First-principles data

[DFT-r2SCAN] Fe5Co3NiPd (Cm, #8): magnetic moment = 2.12 μ_B/atom
[DFT-PBEsol] Fe3Co (Immm, #71): magnetic moment = 2.29 μ_B/atom [experiment: Fe3Co (phase not stated): saturation moment per atom 2.5 μB (approximate peak value of Fe-Co alloys near this composition)]
[WC] TaMnNi2 (P4/mmm, #123): magnetic moment = 0.45 μ_B/atom
[DFT-r2SCAN] MnFe2CoNi2 (Pmmm, #47): magnetic moment = 2.11 μ_B/atom
[DFT-HSE06] V2Nb2O7 (C2/m, #12): magnetic moment = 0.55 μ_B/atom
[DFT-PBEsol] MgMnRu4Ga2 (P4/mmm, #123): magnetic moment = 0.25 μ_B/atom
[DFT (LDA)] CoZr4N5 (I4/m), spins ferromagnetic: magnetic moment = 0.24 μ_B/atom
[LDA+U] CrNiF6 (R-3), -3% biaxial strain in the (0001) plane: magnetic moment = 0.00 μ_B/atom
[DFT-HSE06] Co3NiAl2 (Cm, #8), biaxially strained by -0.8% in the (100) plane: magnetic moment = 0.98 μ_B/atom
[DFT-PBEsol] MnPd11 (Immm), -1.6% biaxial strain in the (001) plane (remark: not the ground state): magnetic moment = 0.40 μ_B/atom
[DFT-r2SCAN] Rb2AgCrI6 (P-3m1), spins alternating (10-11) planes: magnetic moment = 0.00 μ_B/atom
[MVS] BaMoWO6 (P312): magnetic moment = 0.22 μ_B/atom
[DFT-PBEsol] AmOCl (P4/nmm), +0.75% uniaxial strain along [110]: magnetic moment = 2.00 μ_B/atom
[DFT-HSE06] MnNiSi (P63/mmc): magnetic moment = 1.34 μ_B/atom [experiment: MnNiSi (Pnma): saturation moment per atom 0.8733 μB (saturation magnetization)]
[DFT-r2SCAN] TiMoTaO6 (P-31c), +3% uniaxial strain along [11-20]: magnetic moment = 0.33 μ_B/atom
[DFT-r2SCAN] VMn2Si (P4/mmm, #123) (remark: doubtful): magnetic moment = 0.25 μ_B/atom
[PBEsol+SOC] L12 FePd3 (Pm-3m, #221), -0.8% strain applied along the [110] axis: magnetic moment = 1.07 μ_B/atom [experiment: unstrained FePd3 (Pm-3m): saturation moment per atom 1.147 μB (experimental moment per unit cell)]
[DFT-PBEsol] MnCoFe2 (P4/mmm, #123), -0.75% strain applied along the [001] axis: magnetic moment = 1.85 μ_B/atom
[SCAN] VTiTaO6 (P42nm, #102): magnetic moment = 0.22 μ_B/atom
[DFT-PBEsol] MnFe6Ni7 (P4/mmm, #123): magnetic moment = 1.44 μ_B/atom
[DFT (LDA)] Na2TiFCl4 (P4/mmm, #123): magnetic moment = 0.12 μ_B/atom
[N12] Ni6CuGe (P-6m2, #187), +2% strain applied along the [1-100] axis: magnetic moment = 0.14 μ_B/atom
[DFT-PBEsol] NdNi4Cu (Cmmm, #65): magnetic moment = 0.41 μ_B/atom
[PBEsol+SOC] UAsS (I4/mmm, #139) (remark: doubtful): magnetic moment = 0.50 μ_B/atom [experiment: UAsS (P4/nmm): saturation moment per atom 0.39 μB (4.2 K, spontaneous moment from easy-axis magnetisation)]
[DFT (LDA)] pyrochlore Lu2Os2O7: magnetic moment = 0.06 μ_B/atom
[DFT-r2SCAN] ZrMnGaC (P-6m2, #187): magnetic moment = 0.63 μ_B/atom
[MGGAC] NbCu3 (Pm-3m, #221), in the unit cell of NbRu3 (remark: doubtful): magnetic moment = 0.00 μ_B/atom
[DFT (LDA)] Ag2Sb2MnS6 (C2/m, #12): magnetic moment = 0.35 μ_B/atom
[DFT-PBEsol] ordered Fe7Al0.5Ga0.5 (Cmmm, #65): magnetic moment = 1.84 μ_B/atom
[MS-PBEl] WMn2B4 (Immm, #71), (010) in-plane biaxial strain of +4.5%, no out-of-plane cell relaxation: magnetic moment = 0.59 μ_B/atom
[WC] Sc4ZrFe5 (P4/mmm), at 6 GPa: magnetic moment = 0.38 μ_B/atom
[DFT-r2SCAN] CrPt2Ni (I-4m2, #119): magnetic moment = 0.16 μ_B/atom